r2SCAN meta-GGA gives cubic Ga8P7As [F-43m] a volume per atom of 20.5 Å3/atom.
mBEEF gives rhombohedral SrLa2HfO6 [R3] a volume per atom of 15.9 Å3/atom.
r2SCAN meta-GGA gives monoclinic SrPb5Te6 [C2/m] a volume per atom of 35.5 Å3/atom.
r2SCAN meta-GGA gives wurtzite-stannite copper cadmium germanium sulfide [Pmn21] a volume per atom of 19.8 Å3/atom. Experiment gives it a volume of 19.85 Å³/atom (diffraction).
r2SCAN meta-GGA gives monoclinic Sr6S5Se [C2/m] a volume per atom of 28.1 Å3/atom.
r2SCAN meta-GGA predicts that Co2HfGa [P4/mmm] (-1.5% biaxial strain in the (001) plane) has a volume per atom of 13.2 Å3/atom.
MACE-MPA-0 (machine-learned potential) predicts that rhombohedral Y3ScO6 [R-3] (-2% axial strain in the [11-20] direction) has a volume per atom of 14.4 Å3/atom.
PET-OMAD-S (machine-learned potential) gives tetragonal Mg2AgAlSe4 [I-42m] (+2.4% (001) biaxial strain) a volume per atom of 25.4 Å3/atom.
r2SCAN meta-GGA gives monoclinic CdSnGeZnO4 [Pm] a volume per atom of 14.5 Å3/atom.
r2SCAN meta-GGA predicts that monoclinic CuAlSTe [Cc] (+2% (001) biaxial strain) has a volume per atom of 22.8 Å3/atom.
r2SCAN meta-GGA predicts that KAlTe2 [C2/c] has a volume per atom of 37.2 Å3/atom.
Stillinger-Weber (force field) gives orthorhombic Cd3STe2 [Imm2] a volume per atom of 30.7 Å3/atom.